Computed values

We ran PBEsol on Fe2Sb3 (R-3c) (-1.5% biaxial strain in the (0001) plane) and found that its volume is 18 Å³/atom.

We ran MACE-MPA-0+D3(BJ) (machine-learned potential) on Ac2O4Zn (I4/mmm) and found that its volume is 14 Å³/atom.

When AlCo3 (R-3m) is calculated with EAM (force field), the volume is 12 Å³/atom.

When TiCo4Al3 (P4/mmm) is calculated with PBEsol, the volume is 12 Å³/atom.

When C7H6N2 (P21) is calculated with r2SCAN+D3(BJ), the volume is 9 Å³/atom. In the lab, it shows a volume of 9.55 Å³/atom (110 K, diffraction).

When OTi6 (P-31c) (under biaxial strain of -2% in the (0001) plane) is calculated with GFN1-xTB (tight binding), the volume is 15 Å³/atom. Experiment gives unstrained OTi6 (P-31c) a volume of 15.49 Å³/atom (diffraction).

We ran EAM (force field) on Pt3Ag2Cu2 (C2/m) and found that its volume is 14 Å³/atom.

We ran r2SCAN on Mo2V3 (R-3m) (+3% uniaxial deformation along [11-20]) and found that its volume is 14 Å³/atom.

We ran PBEsol on Cs2Hg2Se3 (C2/m) and found that its volume is 35 Å³/atom.

When As2BiLi12P (Imm2) is calculated with r2SCAN, the volume is 17 Å³/atom.

We ran PET-OMat-S (machine-learned potential) on CdS2Se3Zn4 (Imm2) (under biaxial strain of -2% in the (100) plane) and found that its volume is 23 Å³/atom.

We ran PBEsol on chalcopyrite As2CdGe (I-42d) and found that its volume is 25 Å³/atom.

When GaInMgO6Si (R3) is calculated with HSE06, the volume is 10 Å³/atom.

We ran LDA on In2GaAlSb4 (Amm2) and found that its volume is 31 Å³/atom.

When SrCaIrAuIn4 (P1) (-1% biaxial strain in the (001) plane) is calculated with PBEsol, the volume is 23 Å³/atom.

When CdS (R3m) is calculated with HSE06, the volume is 26 Å³/atom. Measurements on CdS (F-43m) find a volume of 24.81 Å³/atom (diffraction).

We ran PBEsol on Pb2SnNbO6 (P4/mmm) and found that its volume is 14 Å³/atom.

When La3NdTe4Cl4 (Pmm2) is calculated with PET-OMat-S (machine-learned potential), the volume is 28 Å³/atom.

We ran rVV10 on H2O2U (R-3m) and found that its volume is 15 Å³/atom.

When C6HBr2N3O6 (C2) (at 1.5 GPa) is calculated with r2SCAN+D3(BJ), the volume is 13 Å³/atom. As measured, C6HBr2N3O6 (C2) at ambient pressure has a volume of 14.61 Å³/atom (296 K, diffraction).

When Sb2SeTe2 (R3m) is calculated with rev-vdW-DF2, the volume is 31 Å³/atom. Experiment gives Sb2SeTe2 (R-3m) a volume of 30.32 Å³/atom (302 K, diffraction).

When GeN4SiZr (Imma) (under biaxial strain of -0.5% in the (001) plane) is calculated with MACE-MPA-0 (machine-learned potential), the volume is 11 Å³/atom.

When Ni4PdTi (F-43m) is calculated with PBEsol, the volume is 12 Å³/atom.

When η-AuSn4 (Ccce) (under biaxial strain of -1% in the (001) plane) is calculated with PBEsol, the volume is 25 Å³/atom. In the lab, unstrained AuSn4 (Aea2) shows a volume of 24.84 Å³/atom (diffraction).